Calculated properties

compound & space group & system & theory & result & measured \\
\hline
ordered GeS$_{0.125}$Se$_{0.875}$ & Pm & I$_{Se}$ (site 3 of 5), substituted fraction x = 1/14 & r2SCAN+rVV10 & length of lattice vector a 4.525 Å; b 7.545 Å; cell length c 11.01 Å; ⟨d⟩ from the doped site to its 3 NNs 2.994 Å; volume change per atom 0.608 % & - \\
RhCu$_3$Al$_6$ & P3m1 & - & r²SCAN & length of lattice vector a 4.140 Å; cell length c 9.965 Å; crystallographic density D$_x$ 5.113 g/cm3; average nearest-neighbor distance 2.463 Å; smallest interatomic separation 2.424 Å & - \\
Ba$_2$AuO$_2$Cl & R$\bar{3}$m & Se$_{Cl}$, substituted fraction x = 1/7 & r²SCAN & length of lattice vector a 4.323 Å; cell length c 29.10 Å; ⟨d⟩ from the doped site to its 12 NNs 3.570 Å; volume change per atom 0.627 % & - \\
Mn$_2$Ga$_2$Sn & P$\bar{3}$m1 & - & GGA-PBEsol & length of lattice vector a 4.338 Å; cell length c 4.955 Å; crystallographic density D$_x$ 7.569 g/cm3; average nearest-neighbor distance 2.494 Å; smallest interatomic separation 2.475 Å & - \\
HfPtZn & P-62m & V substituting for Hf, 16.7% V & r²SCAN & length of lattice vector a 7.217 Å; cell length c 3.329 Å; ⟨d⟩ from the doped site to its 11 NNs 2.861 Å; volume change per atom -2.051 % & - \\
Pd$_8$InGa$_2$ & Immm & Ni$_{Pd}$ (next to 2 Ga, 2 In and 7 Pd), substituted fraction x = 1/24 & r²SCAN & length of lattice vector a 4.087 Å; b 6.856 Å; cell length c 12.09 Å; ⟨d⟩ from the doped site to its 11 NNs 2.739 Å; volume change per atom -0.858 % & - \\
triclinic NbS$_3$ & - & - & r2SCAN+D3(BJ) & length of lattice vector a 4.982 Å; b 6.742 Å; cell length c 9.144 Å & a = 4.963, b = 6.73, c = 9.144 Å (single crystal, single-crystal X-ray diffraction, on the paper's own axes) \\
Fe4Pt3Ni7 & P4/mmm & Co substituting for Fe (site 2 of 2), 12.5% Co & GGA-PBEsol & length of lattice vector a 2.590 Å; cell length c 24.57 Å; ⟨d⟩ from the doped site to its 12 NNs 2.508 Å; volume change per atom -0.142 % & - \\
Hf$_2$Zr$_2$S$_3$Se$_5$ & Pm & In$_{Zr}$ (next to 1 S and 5 Se), substituted fraction x = 1/4 & r2SCAN+D3(BJ) & length of lattice vector a 6.448 Å; b 3.713 Å; cell length c 12.24 Å; ⟨d⟩ from the doped site to its 6 NNs 2.724 Å; volume change per atom 0.393 % & - \\
TiAl3-type VPd$_3$ & - & Mo$_{V}$, doped with 12.5% molybdenum & r²SCAN & length of lattice vector a 3.853 Å; cell length c 7.827 Å; ⟨d⟩ from the doped site to its 12 NNs 2.736 Å; volume change per atom 0.408 % & - \\
Cu$_7$GaAl$_4$ & P$\bar{1}$ & - & r²SCAN & length of lattice vector a 4.643 Å; b 5.182 Å; cell length c 6.504 Å; crystallographic density D$_x$ 6.776 g/cm3; average nearest-neighbor distance 2.530 Å; smallest interatomic separation 2.500 Å & - \\
Ba$_2$InReO$_6$ & Fm$\bar{3}$m & Zn$_{In}$, substituted fraction x = 1/4 & r²SCAN & length of lattice vector a 8.214 Å; ⟨d⟩ from the doped site to its 6 NNs 2.163 Å; volume change per atom -1.106 % & - \\